Computed values

- Sn₃S₂Se₄ in Cm, two-dimensional (2D) nanosheet, layer count 2: SevenNet-0+D3(BJ) (machine-learned potential) cleavage energy 0.33 J m-2
- Sc₃Ga₂AlN₆ in Cm, sulfur atom occupying a nitrogen lattice site (site 4 of 6), on 1 of 18 sublattice sites: AM05 (remark: doubtful: the moment doesn't fit the electron count, so bands are partly filled on this k-mesh) calculated width of the largest electronic gap close to E_F 1.734 eV, calculated HOMO-LUMO gap 0.000 eV
- LiLaBi₂ in P4/nmm, (100) facet, 6.8-Å-thick slab: PET-OMat-S (machine-learned potential) γ_surf 0.74 J m-2
- Nb4CN2 in I-4m2, (100) surface, 10.9 Å film: PBE electron work function 3.11 eV
- SiGe5N8 in Pm, Sb substituting for Ge (site 3 of 5), 1 in 10: PBEsol a-axis lattice constant 7.916 angstrom, b 3.097 angstrom, c 7.988 angstrom, average distance from the dopant site to its 4 nearest neighbors 2.051 angstrom, lattice volume change on a per-atom basis 2.440 %
- CrB₂, slab model of the (11-20) surface, approx. thickness 7 Å, V instead of the outermost Cr: PBEsol magnetization M 0.06 μ_B/atom
- HfTeS₂ in P2₁/m, two-dimensional (2D) nanosheet, 1L: vdW-DF-cx calculated band gap 0.00 eV
- WMo3S8 in Cm: r²SCAN+rVV10 calculated width of the largest electronic gap close to E_F 0.994 eV, calculated HOMO-LUMO gap 0.994 eV
- Hf₃SSe₄Te in P3m1, neutral selenium-site vacancy (site 2 of 4), relative to the pure elements, supercell of 36 atoms: PBE (remark: doubtful: it includes the strain energy of another functional's geometry) E_form 3.70 eV
- tetragonal AgInSe₂, (110) facet, 6.4-Å-thick slab: PBEsol+D3(BJ)-ATM VBM depth below vacuum 5.58 eV
- Fe₃Sn, slab model of the (0001) surface, approx. thickness 8 Å, Si instead of the outermost Sn: PBEsol electron work function 4.68 eV
- TiVP₂S₆ in C2, two-dimensional (2D) nanosheet, 1L: PBE+D3(BJ) (remark: doubtful) DOS near E_F (about ±0.2 eV) 0.288 states/eV per atom, spin polarization near E_F -99.93 %, largest local magnetic moment (spin contribution) 1.919 Bohr magnetons
- Ti₅SiN₈ in I-4, neutral silicon-on-titanium antisite (site 1 of 2), relative to the pure elements, supercell of 28 atoms: LAK (remark: doubtful: it includes the strain energy of another functional's geometry) E_form 0.61 eV
- HfNiGe in I-4m2, neutral nickel-on-hafnium antisite, 24-atom supercell, +2% in-plane biaxial strain, (001)-oriented in the ordered crystal's frame: AM05 calculated HOMO-LUMO gap 0.000 eV
- CdHg₄Te₅ in R3m, (11-20) facet, 6.9-Å-thick slab: PBEsol γ_surf 0.21 J m-2
- Bi₃Sb₃Se₈S, two-dimensional (2D) nanosheet: PBEsol+D3(BJ) (remark: doubtful: it includes the strain energy of another functional's geometry) ΔE_f -0.19 eV atom⁻¹
- Cu₂InAlO₄ in P-3m1, (10-10) facet, 8.0-Å-thick slab: r²SCAN+rVV10 VBM depth below vacuum 4.88 eV
- GeSi4C in P3m1, neutral Si-on-C antisite, 24-atom cell: rVV10 DOS near E_F (about ±0.4 eV) 0.104 states/eV per atom
- alpha-SnSe in Pnma, two-dimensional (2D) nanosheet, layer count 2: GLLB-SC calculated band gap 1.51 eV [experiment: SnSe (alpha phase, Pnma): band gap = 1.4 eV (few layers, film, 6 layers, 4.2 K, scanning tunneling spectroscopy)]
- KAgSiO₃ in C2/c: r2SCAN ΔE_f -1.95 eV atom⁻¹
- KLuF4 in R-3m: PBEsol VRH shear modulus G 30.66 GPa, VRH Young's modulus 78.16 GPa, C11 112.8 GPa, C12 52.04 GPa, C13 31.26 GPa, C33 79.85 GPa
- In2Bi in P63/mmc, neutral In vacancy (11-fold site), 36-atom cell: r²SCAN+D4 DOS near E_F (about ±0.4 eV) 0.420 states/eV per atom
- alpha-Bi₂Pd: PBE DOS near E_F (about ±0.2 eV) 0.387 states/eV per atom
- Fe₃Co₃NiPd₂ in P31m: PBEsol magnetization M 1.58 μ_B/atom